DFT results

According to LDA, RbGaH<sub>4</sub> in F-43m ((111) plane strained biaxially by -0.5%) has a calculated minimum vertical band gap of 4.646 eV.
According to r2SCAN, Pb7Se6Te in R3m (remark: without LO-TO splitting) has a maximum zone-center phonon frequency (no LO-TO splitting) of 174 cm-1.
According to HSE06, 2H-MoTe<sub>2</sub> (+1.5% [1-100] uniaxial strain) has a calculated minimum vertical band gap of 1.342 eV. When unstrained MoTe2 (P63/mmc) is measured, the smallest direct gap is 1.03 eV (room-temperature photoluminescence).
At the PBEsol level, FrCsAgAlCl<sub>6</sub> in F-43m shows a bulk modulus K of 33 GPa.
According to PBEsol, CaCd<sub>2</sub>Zn<sub>2</sub>Te<sub>5</sub> in Imm2 has an atomic volume of 33.1 Å^3/atom.
At the PET-OMat-S (machine-learned potential) level, Co<sub>2</sub>PtNiAl<sub>2</sub> in P4mm shows a Voigt–Reuss–Hill shear modulus of 80.86 GPa, a VRH Young's modulus of 210.5 GPa, a C<sub>11</sub> of 246.9 GPa, a C<sub>12</sub> of 130.1 GPa, a C<sub>13</sub> of 155.9 GPa and a C<sub>33</sub> of 215.6 GPa.
At the r2SCAN level, SnGe2Si5 in Pmm2 shows an a of 3.977 Å, a b-axis lattice constant of 3.981 Å, a c-axis length of 11.31 Å, a density of 3.750 g/cc and a mean distance to the closest neighbouring atom of 2.420 Å.
At the r2SCAN level, BaCu<sub>2</sub>S<sub>2</sub> in I4<sub>1</sub>/amd shows an a of 6.396 Å, a c-axis length of 12.22 Å, a density of 4.365 g/cc and a mean distance to the closest neighbouring atom of 2.344 Å.
According to optB86b-vdW, ScZrZn<sub>2</sub> in P4/mmm has an E<sub>f</sub> of -0.34 eV/atom.
At the r2SCAN level, SrCd<sub>2</sub>Al<sub>3</sub> in P6/mmm shows an out-of-plane (c-axis) ρλ product of 11.61 10⁻¹⁶ Ω m².
According to WC, Ba<sub>2</sub>LaAsO<sub>6</sub> in Fm-3m has a calculated band-gap energy of 3.85 eV.
At the BLYP level, CoNiCu<sub>4</sub> in P4/mmm (remark: doubtful: it includes the strain energy of another functional's geometry) shows an E<sub>f</sub> of 0.12 eV/atom.
At the HSE06+D3(BJ) level, VBr<sub>2</sub> in P-3m1 shows a calculated band-gap energy of 3.82 eV.
At the HSE06 level, Au<sub>2</sub>Cu<sub>2</sub>TiS<sub>4</sub> in I-42m shows a calculated minimum vertical band gap of 2.212 eV.
According to HISS, RaPbSe2 in R-3m has a calculated minimum vertical band gap of 2.430 eV.
At the PET-OMat-S (machine-learned potential) level, ScAuO<sub>2</sub> in P6<sub>3</sub>/mmc ((0001) plane strained biaxially by -0.5%) shows an atomic volume of 14.1 Å^3/atom.
According to r2SCAN, Si<sub>2</sub>CGe in P3m1 ((0001) plane strained biaxially by +1.6%) has an atomic volume of 15.6 Å^3/atom.
According to HSE06, In2Al3As3P2 in Imm2 (at 6 GPa) has a calculated minimum vertical band gap of 1.872 eV.
According to B3LYP, alpha-rhombohedral B has a calculated band-gap energy of 2.78 eV. In the lab, B (phase not stated) shows a band gap of 1.53 eV (298 K).
According to HSE06+D3(BJ), orthorhombic WVS4 in Amm2 (remark: doubtful) has an E<sub>f</sub> of -1.08 eV/atom.
At the MACE-MPA-0+D3(BJ) (machine-learned potential) level, InGa<sub>3</sub>P<sub>3</sub>As in Amm2 (+1% [001] uniaxial strain, lateral dimensions fixed) shows a lowest optical phonon frequency at Γ (imaginary shown as negative) of 63.12 cm-1.
According to LDA, monoclinic Sr6SeSTe4 in C2/m (remark: doubtful: it includes the strain energy of another functional's geometry) has an E<sub>f</sub> of -1.87 eV/atom.
At the r2SCAN level, TiTa<sub>2</sub>AlC<sub>2</sub> in P6<sub>3</sub>/mmc shows a density of 9.876 g/cc, a mean distance to the closest neighbouring atom of 2.273 Å, an a of 3.082 Å, a c-axis length of 18.84 Å and a mean distance d<sub>avg</sub> of the 3 nearest atoms from the Ta site of 2.149 Å.
According to r2SCAN, CaO<sub>2</sub> in Immm (2.5 GPa) has an atomic volume of 12.5 Å^3/atom.
According to r2SCAN, InAl<sub>2</sub>B<sub>2</sub>N<sub>5</sub> in Imm2 (+3% [001] uniaxial strain) has an atomic volume of 9.3 Å^3/atom.
According to LAK, Y<sub>4</sub>PNS<sub>2</sub> in P2/m has an E<sub>f</sub> of -2.00 eV/atom.
According to LDA, CsRbK2S2 in P4mm has a calculated band-gap energy of 2.22 eV.
At the HSE12s level, CuSn<sub>2</sub>GaO<sub>4</sub> in C2/m shows an electron band mass of 0.64 mₑ.
At the optB86b-vdW level, Ag2NiSnS4 in Fmm2 (remark: doubtful: it includes the strain energy of another functional's geometry) shows an E<sub>f</sub> of -0.28 eV/atom.
At the r2SCAN level, ScMnAsO in P4/nmm ((001) plane strained biaxially by +0.5%) shows a lattice strain perpendicular to the (001) planes of -0.459 %.
According to PET-OMat-S (machine-learned potential), Y<sub>2</sub>Ni<sub>4</sub>SnSi<sub>3</sub> in Amm2 (remark: without LO-TO splitting) has a maximum zone-center phonon frequency (no LO-TO splitting) of 412 cm-1.
According to B3PW91, bromellite (BeO) (-2.25% [0001] uniaxial strain) has a calculated minimum vertical band gap of 9.913 eV. Experiment gives unstrained BeO (wurtzite, P63mc) a band gap of 10.6 eV.